DFT results

Q: What does PBEsol give for a (100) film of Pd4AgSn (thickness: approx. 8 Å, indexing: ordered cell, substitution: Ni for outermost Pd)?
A: The calculated VBM–CBM gap is 0.0 eV.

Q: What does r2SCAN+rVV10 give for monoclinic Li2Ta5NbO16 (space group Pc, No. 7)?
A: The calculated VBM–CBM gap is 4.1 eV.

Task: estimate the HSE06 result for the (100) monoclinic Pt6Ni5Al surface (space group C2/m, No. 12) (12.9 Å thin film).
Answer: calculated VBM–CBM gap 0.0 eV

Q: What does r2SCAN+D3(BJ)-ATM give for the (101) surface of Ca3Ga2O6 (space group I4/mmm) (7.4 Å film)?
A: The calculated VBM–CBM gap is 2.5 eV.

Task: estimate the HSE06 result for tetragonal LaPdNiGe2 (space group P4/nmm, No. 129).
Answer: calculated VBM–CBM gap 0.0 eV

Q: What does optB88-vdW give for the (10-10) hexagonal Zr6CuTe2 surface (space group P-62m, No. 189) (6.6 Å thin film)?
A: The calculated VBM–CBM gap is 0.0 eV.

Task: estimate the r2SCAN result for triclinic Ge4RuP4 (space group P1, No. 1).
Answer: calculated VBM–CBM gap 1.3 eV

Q: What does optB88-vdW give for a (11-20) film of CaNbB4 (≈8 Å thick, Ca → Ba substitution at the outermost Ca sites)?
A: The calculated VBM–CBM gap is 0.0 eV.

Q: What does HSE06 give for the (110) surface of AlVO4 (space group Cmcm) (9.1 Å film)?
A: The calculated VBM–CBM gap is 2.9 eV.

Q: What does LDA give for a (010) film of Ca2AlSi (thickness: approx. 11 Å, indexing: ordered cell, substitution: Sr for outermost Ca)?
A: The calculated VBM–CBM gap is 0.0 eV.

Q: What does AM05 give for orthorhombic TiVNi2Si2Ge2 (space group Fmmm, No. 69)?
A: The calculated VBM–CBM gap is 0.0 eV.

Q: What does LDA+SOC give for a (100) film of Ir8Rh (about 8 Å thick ({110} on the underlying cubic axes), with Co for the outermost Ir)?
A: The calculated VBM–CBM gap is 0.0 eV.

Task: estimate the HSE06 result for the (111) cubic CmPd3 surface (space group Pm-3m, No. 221) (9.4 Å thin film) (remark: not the ground state).
Answer: calculated VBM–CBM gap 0.0 eV

Task: estimate the HSE06 result for hexagonal LaAuGe (space group P63/mmc, No. 194).
Answer: calculated VBM–CBM gap 0.0 eV

Task: estimate the vdW-DF-cx result for the (110) monoclinic K3Sb2 surface (space group C2/c, No. 15) (19.3 Å thin film).
Answer: calculated VBM–CBM gap 0.0 eV

Task: estimate the HSE06 result for AgAl6 (space group R-3m).
Answer: calculated VBM–CBM gap 0.0 eV

Q: What does PBEsol give for the (11-20) surface of CaHgBr2 (space group R-3m) (14.5 Å film)?
A: The calculated VBM–CBM gap is 2.1 eV.

Task: estimate the HISS result for B5As3Sb2 (space group C2).
Answer: calculated VBM–CBM gap 1.9 eV

Q: What does r2SCAN give for SnSiGe2C (space group Cm)?
A: The calculated VBM–CBM gap is 0.0 eV.

Task: estimate the rev-vdW-DF2 result for monoclinic CoCrS2Br2 (space group P21/m, No. 11).
Answer: calculated VBM–CBM gap 0.0 eV

Task: estimate the PBEsol+DMFT result for monoclinic Na3CrSiCO7 (space group P21/m, No. 11).
Answer: calculated VBM–CBM gap 2.7 eV

Q: What does HSE06 give for orthorhombic ordered Ge0.5Si0.5O2 (space group Cmmm, No. 65)?
A: The calculated VBM–CBM gap is 5.4 eV.

Q: What does HSE06 give for the (100) orthorhombic ordered Mg0.5Zn0.5O surface (space group Pmmn, No. 59) (4.5 Å thin film)?
A: The calculated VBM–CBM gap is 1.1 eV.
When Mg0.5Zn0.5O (alloy, P63mc) is measured, the band gap is 4.5 eV (film).

Task: estimate the HSE06+D3(BJ) result for monoclinic Nb2MoWSe8 (space group Pm, No. 6).
Answer: calculated VBM–CBM gap 0.0 eV

Q: What does HSE06 give for the (001) orthorhombic BiMnO3 surface (space group Pnma, No. 62) (8.1 Å thin film) (remark: doubtful)?
A: The calculated VBM–CBM gap is 1.4 eV.
Experimentally, bulk BiMnO3 (monoclinic distorted perovskite, C2/c) has a band gap of 0.9 eV (powder, soft X-ray emission and absorption).

Q: What does HSE06 give for the (110) cubic MgIrAgIn surface (space group F-43m, No. 216) (9.1 Å thin film)?
A: The calculated VBM–CBM gap is 0.0 eV.

Task: estimate the PBEsol result for the (010) monoclinic CaAu3Sn3 surface (space group P21/m, No. 11) (4.7 Å thin film).
Answer: calculated VBM–CBM gap 0.0 eV

Q: What does HSE06 give for the (010) orthorhombic Au3Sb2 surface (space group Ibam, No. 72) (5.7 Å thin film)?
A: The calculated VBM–CBM gap is 0.0 eV.

Task: estimate the HSE06 result for the (101) tetragonal ThFe2Ge2 surface (space group I4/mmm, No. 139) (11.3 Å thin film).
Answer: calculated VBM–CBM gap 0.0 eV

Q: What does r2SCAN give for the (110) orthorhombic BaIrP surface (space group Cmce, No. 64) (9.1 Å thin film)?
A: The calculated VBM–CBM gap is 0.0 eV.

Task: estimate the HSE12s result for the (11-20) trigonal TaTi2O6 surface (space group P-31m, No. 162) (7.4 Å thin film) (remark: doubtful: the run may have ended in a false, metastable or unconverged electronic or spin state).
Answer: calculated VBM–CBM gap 0.0 eV

Q: What does HSEsol give for the (100) orthorhombic LuCoH3 surface (space group Cmcm, No. 63) (7.1 Å thin film)?
A: The calculated VBM–CBM gap is 0.7 eV.